{"compound": "AlTiIr2", "space_group": "I4/mmm", "method": "DFT-r2SCAN", "energy of formation [eV/atom]": -1.08}
{"compound": "Sc2Nd3Ge3", "space_group": "P63/mcm", "method": "DFT-PBEsol", "energy of formation [eV/atom]": -0.77}
{"compound": "RuRe2B", "space_group": "Cmcm", "method": "DFT-r2SCAN", "energy of formation [eV/atom]": -0.18}
{"compound": "Ca3WO6 (tricalcium tungstate)", "space_group": "P21/c", "method": "DFT-r2SCAN", "energy of formation [eV/atom]": -3.06, "experiment": "formation enthalpy = -2930 kJ/mol (298 K, thermochemical tables)"}
{"compound": "GaOCl (gallium oxychloride)", "space_group": "Pca21", "method": "HSE06+D3", "energy of formation [eV/atom]": -1.70}
{"compound": "CaGe5P6Se17S", "space_group": "Pc", "method": "r2SCAN+rVV10", "energy of formation [eV/atom]": -0.32}
{"compound": "LiNaCl2", "space_group": "P3m1", "method": "DFT-r2SCAN", "energy of formation [eV/atom]": -2.03}
{"compound": "V2ScAgTe4", "space_group": "R3m", "method": "DFT-r2SCAN", "energy of formation [eV/atom]": -0.72}
{"compound": "AuBiS2", "space_group": "C2/c", "method": "DFT-r2SCAN", "energy of formation [eV/atom]": -0.25}
{"compound": "TlPtTiLi", "space_group": "F-43m", "method": "r2SCAN+rVV10", "energy of formation [eV/atom]": -0.50}
{"compound": "Au2AgK2", "space_group": "Immm", "method": "DFT-PBEsol", "energy of formation [eV/atom]": -0.17}
{"compound": "ScPtPdFeO6", "space_group": "Cccm", "method": "r2SCAN+U", "energy of formation [eV/atom]": -1.73}
{"compound": "LiCu2O3", "space_group": "I-4m2", "method": "DFT-r2SCAN", "energy of formation [eV/atom]": -1.04}
{"compound": "NbScN", "space_group": "P4/mmm", "method": "DFT-PBEsol", "energy of formation [eV/atom]": -1.29}
{"compound": "Al5GaMn4", "space_group": "C2/m", "method": "DFT-r2SCAN", "energy of formation [eV/atom]": -0.21}
{"compound": "In3SeS3", "space_group": "R3m", "method": "r2SCAN+rVV10", "energy of formation [eV/atom]": -0.69}
{"compound": "PdFe2", "space_group": "P4/nmm", "method": "DFT-r2SCAN", "energy of formation [eV/atom]": -0.09}
{"compound": "AgAlSe2 (silver aluminium selenide)", "space_group": "P212121", "method": "r2SCAN+rVV10", "energy of formation [eV/atom]": -0.70}
{"compound": "Al4Y4O11", "space_group": "P1", "method": "DFT-r2SCAN", "energy of formation [eV/atom]": -3.46}
{"compound": "TaCsN2", "space_group": "I-42d", "method": "DFT-r2SCAN", "energy of formation [eV/atom]": -1.13}
{"compound": "NiMn3Nb2", "space_group": "P63/mmc", "method": "DFT-r2SCAN", "energy of formation [eV/atom]": -0.09}
{"compound": "GaSc2N", "space_group": "P63/mmc", "method": "DFT-PBEsol", "energy of formation [eV/atom]": -1.31}
{"compound": "Sr2Cs2SbAsO6", "space_group": "P-3", "method": "DFT-r2SCAN", "energy of formation [eV/atom]": -2.19}
{"compound": "BaTa2O6 (barium metatantalate)", "space_group": "Fm-3m", "method": "DFT-r2SCAN", "energy of formation [eV/atom]": -3.21}